DFT results

crystal	symmetry	case	theory	remark	mean atomic volume [Å3/atom]	lab value
silver	Im-3m	-	PET-OMAD-S (machine-learned potential)	-	16.7	Ag (Fm-3m): volume = 17.05 Å³/atom (293 K, diffraction)
Se4Ti3	C2/m	-	DFT (PBEsol)	-	18.7	-
Pt6Si2Ti	P-6	biaxial ε∥ = -1%, (0001) plane	PET-OMat-S (machine-learned potential)	-	15.1	-
Nb6CN2	P-3m1	-	MACE-MPA-0 (machine-learned potential)	-	13.8	-
zinc-blende silicon carbide	-	-	PET-OMAD-S (machine-learned potential)	-	10.3	volume = 10.35 Å³/atom (diffraction)
Mo2SSe3	P3m1	-	GFN1-xTB (tight binding)	doubtful: it relaxed to a cell whose proportions differ from the given one's by over 8%	19.6	-
calcite-type strontium carbonate	-	-	SevenNet-l3i5+D3(BJ) (machine-learned potential)	-	14.5	SrCO3 (Pnma): volume = 12.84 Å³/atom (diffraction)
HfZr	P-6m2	-4.5% biaxial strain in the (0001) plane	DFT (PBEsol)	-	20.9	-
C2SbV	P63mc	-	DFT (PBEsol)	-	14.0	-
Hg6S5Te	P3m1	-	PET-OMat-S (machine-learned potential)	-	28.5	-
molybdenum	Im-3m	-	optB88-vdW	-	15.8	volume = 15.57 Å³/atom (diffraction)
Hg4S2SeTe	P3m1	biaxial ε∥ = -1%, (11-20) plane	DFT (PBE)	-	30.1	-
FeNbO6Pb2	P4/mmm	biaxial ε∥ = -2.4%, (001) plane	CHGNet 0.3.0 (machine-learned potential)	not the ground state	13.0	-
AlIn2N5Y2	R-3m	biaxial ε∥ = +2%, (0001) plane	PET-OMAD-S (machine-learned potential)	-	12.7	-
cubic zinc sulfide	-	-	DFT (PBE)	-	20.2	volume = 19.84 Å³/atom (diffraction)
Ca2O6PbTi	P4/mmm	-	DFT (PBEsol)	-	13.1	-